Simulation summary

GGA-PBEsol predicts that the (100) θ-Al2O3 surface [C2/m] (film 17.4 angstroms in thickness) has an ionisation energy of 6.88 eV.

LDA gives the (100) AlSc2N3 surface [Cmc21] (film 16.0 angstroms in thickness) an ionisation energy of 3.02 eV.

SCAN gives a sheet of WSSe [R3m] (3 layers) (remark: doubtful) an electron affinity χ of 5.35 eV.

GGA-PBE gives Si3Ge5 [P-43m] an atomic volume of 22.6 Å³/atom.

GGA-PBEsol gives the (001) Al5Co surface [P2/m] (film 19.4 angstroms in thickness) a specific surface energy of 1.10 J/m^2.

HSE06@PBE gives the (010) GaBO2S surface [Ima2] (film 18.0 angstroms in thickness) a theoretical smallest direct gap of 2.245 eV.

r²SCAN predicts that Pb4S2TeSe [Fmm2] has a mean interatomic distance between selenium and its 6 nearest neighbouring atoms of 3.092 angstrom.

SCC-DFTB (tight binding) gives the (0001) surface of hcp Ag [P63/mmc] (14.1 Å film) a DOS near E_F (about ±0.2 eV) of 0.354 states/eV per atom.

LDA predicts that Zn2Li2PAs [R3m] has a conduction-band effective mass of 0.07 m_0.

PBE+D3(BJ) predicts that a sheet of CuBr2 [C2/m] (3 layers) has a DOS near E_F (about ±0.2 eV) of 0.712 states/eV per atom.

LDA predicts that a 2D sheet of Sn2NbSe6 [C2/m] (number of layers: 2) has a workfunction of 5.67 eV.

GGA-PBE predicts that CuCoV [I4mm] has a net magnetization of 0.32 Bohr magnetons per atom.

GGA-PBEsol predicts that ZrCo2 [Fd-3m] has a lattice constant a of 6.796 angstrom. In the lab, it shows a = 6.96 Å (polycrystal, X-ray diffraction at room temperature).

GGA-PBEsol predicts that Ta incorporated on the Nb sublattice (site 2 of 2) in Nb2Si3C5 [R3m] (16.7% Ta doping) has a lattice constant a of 3.174 angstrom, a cell length c of 40.63 angstrom, a mean dopant-site bond length (CN = 4) of 2.051 angstrom and a relative change in mean atomic volume of 0.046 %.

PET-OMat-S (machine-learned potential) gives Ca2PtZn [Amm2] an atomic volume of 24.8 Å³/atom.

GLLB-SC predicts that Zn3Mg5Cd2Te10 [Pm] has a conduction-band effective mass of 0.16 m_0.

LAK predicts that a sheet of Ga2TeSe [P-3m1] (2 layers) has an electron affinity χ of 4.03 eV.

PBEsol+D3(BJ) predicts that a 2D sheet of AlOF [Pmmn] (1L) has an ionisation energy of 7.99 eV.

GGA-PBE gives MgY2NiCu [Cmmm] a DOS near E_F (about ±0.4 eV) of 0.809 states/eV per atom.

GGA-PBEsol predicts that a neutral N vacancy (next to 4 Ge) in SiGe5N8 [R-3m] (28-atom cell, from the pure elements) has an E_f of 2.74 eV.

GGA-PBEsol gives the (101) GaTlTe2 surface [I4/mcm] (film 10.5 angstroms in thickness) an ionisation energy of 4.65 eV.

r²SCAN predicts that Al2PSb [R3m] has a lattice constant a of 4.113 angstrom, a cell length c of 20.27 angstrom, a calculated density of 3.467 g/cm³, a mean nearest-neighbour distance of 2.452 angstrom and a smallest interatomic separation of 2.372 angstrom.

GGA-PBE gives delta-WN a DOS near E_F (about ±0.4 eV) of 0.521 states/eV per atom.

r²SCAN predicts that Y2CO [R-3m] has a DOS near E_F (about ±0.4 eV) of 0.080 states/eV per atom.